Simulation summary

Crystal & Space group & System & expt. & Method & Remark & Result \\
\hline
GaLa₃O & P4/mmm, no. 123 & - & - & DFT (r2SCAN) & - & lattice constant a 3.820 Å; lattice constant c 8.357 Å \\
In₂S₂Se₂Zn & P1, no. 1 & P dopant on a Se site (site 2 of 2), 1 in every 10 substituted & - & DFT (r2SCAN) & - & lattice constant a 5.607 Å; lattice constant b 5.638 Å; lattice constant c 6.886 Å; mean distance from the doped site to its 3 nearest neighbours 2.468 Å; change in volume per atom -0.101 % \\
FrLuS2 & P63/mmc & Ca substituting for Lu, 1 in 8 & - & DFT (PBEsol) & - & lattice constant a 3.990 Å; lattice constant c 16.03 Å; mean distance from the doped site to its 6 nearest neighbours 2.793 Å; change in volume per atom 0.782 % \\
AlCu₂InPt₂Ti₂ & P4̄m2, no. 115 & Nb dopant on a Ti site (14-fold site), 1 in every 8 substituted & - & DFT (r2SCAN) & - & lattice constant a 4.337 Å; lattice constant c 6.425 Å; mean distance from the doped site to its 14 nearest neighbours 2.939 Å; change in volume per atom 0.419 % \\
Bi₃Se₃Te & P2₁/m, no. 11 & Sb dopant on a Bi site (next to 4 Se and 2 Te), 1 in every 12 substituted & - & DFT (r2SCAN) & - & lattice constant a 9.320 Å; lattice constant b 4.124 Å; lattice constant c 12.01 Å; mean distance from the doped site to its 6 nearest neighbours 3.032 Å; change in volume per atom -0.128 % \\
L12-ordered Au₃Cu & - & Sn dopant on an Au site, 1 in every 24 substituted & - & DFT (r2SCAN) & - & lattice constant a 4.023 Å; mean distance from the doped site to its 12 nearest neighbours 2.874 Å; change in volume per atom 0.869 % \\
As₃Ga₃InP & Cm, no. 8 & - & - & DFT (r2SCAN) & - & lattice constant a 7.013 Å; lattice constant b 4.050 Å; lattice constant c 13.44 Å; density 5.121 g/cm³; mean distance to the nearest neighbour 2.439 Å; mean distance from P to its 4 nearest neighbours 2.473 Å \\
C₄SiTiW₂ & P3m1, no. 156 & Ge dopant on a C site (next to 4 W), 1 in every 16 substituted & - & DFT (r2SCAN) & - & lattice constant a 3.237 Å; lattice constant c 11.18 Å; mean distance from the doped site to its 4 nearest neighbours 2.491 Å; change in volume per atom 3.636 % \\
CoTa₂V₃ & R3̄m, no. 166 & Ti dopant on a vanadium site, 1 in every 12 substituted & - & DFT (r2SCAN) & - & lattice constant a 4.948 Å; lattice constant c 12.22 Å; mean distance from the doped site to its 6 nearest neighbours 2.521 Å; change in volume per atom 0.904 % \\
Mo4S5Te3 & Pm & Sb substituting for Te (site 1 of 3), 1 in 6 & - & r2SCAN+D3(BJ) & - & lattice constant a 5.694 Å; lattice constant b 3.271 Å; lattice constant c 13.41 Å; mean distance from the doped site to its 3 nearest neighbours 2.772 Å; change in volume per atom -0.570 % \\
Ge₇Si₇Sn₂ & Pm, no. 6 & As dopant on a Sn site (next to 3 Ge and 1 Si), 1 in every 4 substituted & - & DFT (r2SCAN) & - & lattice constant a 6.947 Å; lattice constant b 3.968 Å; lattice constant c 13.12 Å; mean distance from the doped site to its 4 nearest neighbours 2.504 Å; change in volume per atom -1.206 % \\
O₄PbW & P2₁3, no. 198 & - & - & DFT (r2SCAN) & - & lattice constant a 7.382 Å \\
Ni₂Se₃ & R3̄c, no. 167 & - & - & DFT (r2SCAN) & - & lattice constant a 6.115 Å; lattice constant c 16.02 Å; density 6.802 g/cm³; mean distance to the nearest neighbour 2.401 Å; shortest distance between two atoms 2.401 Å \\
Mg4SnSiO8 & P3m1 & - & - & DFT (r2SCAN) & - & lattice constant a 6.024 Å; lattice constant c 5.016 Å \\
GeHfNa₂Se₄ & P2/m, no. 10 & In dopant on a Ge site, 1 in every 4 substituted & - & DFT (r2SCAN) & - & lattice constant a 6.967 Å; lattice constant b 3.921 Å; lattice constant c 7.182 Å; mean distance from the doped site to its 6 nearest neighbours 2.790 Å; change in volume per atom -0.001 % \\
MgSc2Zr & P4/mmm & Hf substituting for Zr, 1 in 8 & - & DFT (r2SCAN) & - & lattice constant a 3.279 Å; lattice constant c 8.845 Å; mean distance from the doped site to its 12 nearest neighbours 3.201 Å; change in volume per atom -0.185 % \\
Ba₂LaO₉Ti₃ & P2/m, no. 10 & - & - & DFT (r2SCAN) & - & lattice constant a 5.628 Å; lattice constant b 3.966 Å; lattice constant c 8.884 Å \\
Mg₆PtRh & C2/m, no. 12 & - & - & DFT (PBEsol) & - & lattice constant a 6.239 Å; lattice constant b 6.239 Å; lattice constant c 8.240 Å \\
Br₄OTlW & P1̄, no. 2 & N dopant on an O site, 1 in every 4 substituted & - & r2SCAN+rVV10 & - & lattice constant a 3.812 Å; lattice constant b 6.762 Å; lattice constant c 7.722 Å; mean distance from the doped site to its 2 nearest neighbours 1.836 Å; change in volume per atom 0.231 % \\
Cu₅Si & Cm, no. 8 & Ge dopant on a Si site, 1 in every 6 substituted & - & DFT (r2SCAN) & - & lattice constant a 9.300 Å; lattice constant b 2.651 Å; lattice constant c 5.926 Å; mean distance from the doped site to its 12 nearest neighbours 2.566 Å; change in volume per atom 0.800 % \\
Cl₂H₄MnO₂ & C2/m, no. 12 & - & a = 7.406, b = 8.803, c = 3.688 Å (298 K, X-ray powder diffraction, on the paper's own axes) & DFT (r2SCAN) & not the ground state & lattice constant a 7.349 Å; lattice constant b 8.650 Å; lattice constant c 3.685 Å \\
Al₃Ti₈ & C2/m, no. 12 & In dopant on an Al site (next to 12 Ti), 1 in every 9 substituted & - & DFT (r2SCAN) & - & lattice constant a 9.428 Å; lattice constant b 3.922 Å; lattice constant c 10.26 Å; mean distance from the doped site to its 12 nearest neighbours 2.931 Å; change in volume per atom 1.012 % \\
rhombohedral perovskite CuLaO₃ & - & Zr dopant on a Cu site, 1 in every 8 substituted & - & DFT (r2SCAN) & - & lattice constant a 5.548 Å; lattice constant c 13.33 Å; mean distance from the doped site to its 6 nearest neighbours 2.053 Å; change in volume per atom 3.501 % \\
PdSc₃Sn₂ & P4/mmm, no. 123 & - & - & DFT (r2SCAN) & - & lattice constant a 3.299 Å; lattice constant c 11.63 Å; density 6.280 g/cm³; mean distance to the nearest neighbour 2.990 Å; mean distance from Sn to its 14 nearest neighbours 3.297 Å \\